Calculated properties

crystal & symmetry & system & theory & remark & result & measured \\
\hline
In3AlPSb3 & Amm2 & - & WC & - & cell volume per atom 31 Å3/atom & - \\
Mg3P4Sb2 & No. 215 & neutral Sb-site vacancy (V_Sb) (site 1 of 2), 36-atom cell & PBEsol & - & density of states within about 0.4 eV of the Fermi energy 0.226 states/eV per atom & - \\
GaInN6Sc3Y & No. 8 & - & PET-OMAD-S (machine-learned potential) & - & bulk modulus K 177 GPa & - \\
VN (vanadium mononitride) & No. 194 & O at the N position (O_N), 25% O & r²SCAN & - & density of states within about 0.4 eV of the Fermi energy 0.478 states/eV per atom & - \\
AsLiMn & No. 129 & - & PBEsol & not the ground state & a 3.824 angstrom; unit cell dimension c 6.137 angstrom & - \\
InGaSe2 & Pm & Mg substituting for Ga (site 3 of 4), 1 in 8 & PBE+D3(BJ) & - & ΔE_sub -0.1 eV & - \\
TaNbAs2O10 & Pmc21 & - & PBE & - & crystallographic density Dx 4.249 g cm⁻³; mean nearest-neighbour (NN) spacing 1.758 angstrom; a 5.568 angstrom; lattice parameter b 6.947 angstrom; unit cell dimension c 11.79 angstrom; average distance from Ta to its 6 nearest neighbors 1.980 angstrom & - \\
As3Ga4In2N3 & No. 156 & - & MACE-MPA-0 (machine-learned potential) & - & Voigt–Reuss–Hill shear modulus 28.26 GPa; isotropic Young's modulus in the Voigt–Reuss–Hill (VRH) scheme 75.81 GPa; elastic tensor component C11 109.2 GPa; elastic tensor component C12 60.06 GPa; elastic tensor component C13 58.71 GPa; elastic tensor component C33 148.8 GPa & - \\
RuNiSnSi & Pmn21 & (100) surface, 5.5 Å film & r²SCAN & - & E_surf 1.8 J/m² & - \\
Al3As2Sb & No. 44 & - & PW91 & doubtful & directional harmonic mean hole mass ⟨1/mh*⟩⁻¹ 0.205 m0 & - \\
KGaF4 & I-4m2 & (100) surface, 7.4 Å film & HSE06 & doubtful: the result may owe much to the strain of another method's geometry & calculated smallest valence-to-conduction band gap at the same k-point 7.355 eV & - \\
Bi2Mg2Sr(11-20) surface & No. 164 & 9.6 Å film & TPSS & doubtful: it includes the strain energy of another functional's geometry & E_surf 0.5 J/m² & - \\
ordered Mg0.25Zn0.75S & No. 156 & neutral Cu interstitial (Cu_i), 32-atom cell, from the pure elements & WC & doubtful: it includes the strain energy of another functional's geometry & formation enthalpy 2.5 eV & - \\
IrLaSi3 & No. 107 & - & PBEsol & - & density of states within about 0.4 eV of the Fermi energy 0.321 states/eV per atom & - \\
3R-MoSSe & R3m & sheet, 1 layer & PBE+D3(BJ) & doubtful & electron effective mass m* 0.54 m0 & - \\
HfZr3O8 & P-4m2 & - & r2SCAN+D3(BJ)-ATM & - & relative permittivity εr (electronic contribution, averaged over directions) 4.981 & - \\
Sn2S3Se & Cm & sheet, 1 layer & rev-vdW-DF2 & - & directional harmonic mean hole mass ⟨1/mh*⟩⁻¹ 0.466 m0 & - \\
diamond-cubic germanium(111) surface & - & 13.3 Å film, hydrogen-capped & HSEsol & - & calculated smallest valence-to-conduction band gap at the same k-point 0.850 eV & - \\
bcc tantalum metal(111) surface & - & 6.6 Å film & PBEsol & - & density of states within about 0.2 eV of the Fermi energy 1.150 states/eV per atom & - \\
ordered GeS0.5Se0.5 & No. 11 & two-dimensional (2D) nanosheet, 4 layers & HSE06@PBE & - & calculated E_gap 1.6 eV & bulk GeS0.5Se0.5 (alloy, Pnma): band gap 1.38 eV (polarised absorption and photoreflectance) \\
ZrTiSe3Te & Pm & Al substituting for Ti, 1 in 4 & r2SCAN+D3(BJ) & - & a 6.337 angstrom; lattice parameter b 3.684 angstrom; unit cell dimension c 6.476 angstrom; average distance from the dopant site to its 6 nearest neighbors 2.616 angstrom; lattice volume change on a per-atom basis 0.419 % & - \\
purple gold (AuAl2) & - & - & EAM (force field) & - & cell volume per atom 20 Å3/atom & volume 18.00 Å³/atom (diffraction) \\
vacancy-ordered double perovskite cesium hexaiodostannate & - & - & HSE06+D3(BJ) & - & calculated E_gap 0.7 eV & - \\
Br6Mg2Pb & No. 8 & - & PET-OMat-S+D3(BJ) (machine-learned potential) & - & cell volume per atom 29 Å3/atom & - \\
AlZr2 & No. 140 & neutral C interstitial (C_i), 24-atom cell & PBE & - & density of states within about 0.4 eV of the Fermi energy 0.982 states/eV per atom & - \\
zinc-blende Si0.5Ge0.5(110) surface & - & 3.9 Å film, hydrogen-capped & optB88-vdW & - & ionisation energy 5.3 eV & - \\
ordered Ta0.5Nb0.5P2 & No. 8 & Hf at the Nb position (Hf_Nb), 1 in 6 & r²SCAN & - & ΔE_sub 0.0 eV & - \\
CdMg2(001) surface & No. 63 & 10.1 Å film & PBE & - & E_surf 0.5 J/m² & - \\
cubic ClCsO4(001) surface & - & 16.2 Å film & LDA & - & calculated E_gap 5.4 eV & - \\
orthorhombic lithium gallium sulfide(100) surface & - & 13.1 Å film & PBEsol & - & mean nearest-neighbour (NN) spacing 2.278 angstrom; geometric slab thickness excluding atomic radii 11.47 angstrom; minimum atomic pair distance r_min 2.195 angstrom & - \\
AsO16Sb3Ta4 & No. 3 & - & PBE & - & calculated E_gap 3.0 eV & - \\
Ge3Si & R3m & (11-20) surface, 4.0 Å film, hydrogen-capped & MS2 & - & calculated E_gap 2.5 eV & - \\